Compound; Space group; System; measured; Functional; Volume per atom [Å3/atom]
hexagonal ReMoS2Te2; P-6m2; -; -; PBE+D3(BJ); 20.8
tetragonal NbBiPb2O6; I4/m; -; -; SevenNet-l3i5 (machine-learned potential); 15.4
tetragonal BiSr2; I4/mmm; -; volume 36.98 Å³/atom (diffraction); PBE+D3(BJ); 38.5
tetragonal CdAs2; I4122; (001) in-plane biaxial strain of +2%; -; DFT-PBEsol; 25.1
monoclinic AlGa2LuO6; Cm; -; -; PBEsol+D3(BJ); 11.3
trigonal CdMgS2; P3m1; +3% strain applied along the [11-20] axis; -; DFT-PBE; 24.7
rhombohedral W2CTa; R-3m; -; -; DFT-r2SCAN; 14.0
tetragonal GaScN2; P4/mmm; -1.6% strain applied along the [100] axis; -; PET-OMAD-S (machine-learned potential); 10.3